Ga4TeSe2S [P3m1], point defect P_Se (site 2 of 2), 12.5% P by PBE+D3(BJ) => cell length a 3.819 Å, lattice parameter c 15.50 Å, average distance from the dopant site to its 3 nearest neighbors 2.336 Å, per-atom volume change ΔV/V_0 -1.809 %
Ti2CoAl3 [Pmm2] by GGA-PBEsol => cell length a 3.837 Å, cell length b 3.919 Å, lattice parameter c 11.52 Å
cubic CdSe [F-43m], point defect Sb_Se, 1 in 16 by GGA-PBEsol => cell length a 6.113 Å, average distance from the dopant site to its 4 nearest neighbors 2.726 Å, per-atom volume change ΔV/V_0 1.130 %
LaPd5 [P6/mmm] by GGA-PBEsol => cell length a 5.299 Å, lattice parameter c 4.425 Å, mass density 10.36 g/cc, average nearest-neighbor distance 2.731 Å, average bond length from Pd to its 6 closest atoms 2.674 Å [lab value: a = 5.3, c = 4.431 Å (diffraction)]
GeTe [Ibam] by rev-vdW-DF2 => cell length a 10.49 Å, cell length b 13.51 Å, lattice parameter c 4.039 Å, mass density 4.645 g/cc, average nearest-neighbor distance 2.772 Å, avg. interlayer spacing 6.757 Å [lab value: GeTe (R3m): density = 6.14 g/cm³]
ordered SrS0.25Se0.75 [R-3m], point defect P_S, 1 in 4 by GGA-PBE => cell length a 4.437 Å, lattice parameter c 43.03 Å, average distance from the dopant site to its 6 nearest neighbors 3.107 Å, per-atom volume change ΔV/V_0 0.635 %
MgIn2S4 [I41/amd] by GGA-PBEsol => cell length a 7.603 Å, lattice parameter c 10.74 Å
Ga2AlP3 [P3m1], point defect Zn_Ga (site 2 of 2), 1 in 8 by GGA-PBE => cell length a 3.883 Å, lattice parameter c 9.555 Å, average distance from the dopant site to its 4 nearest neighbors 2.377 Å, per-atom volume change ΔV/V_0 -0.297 %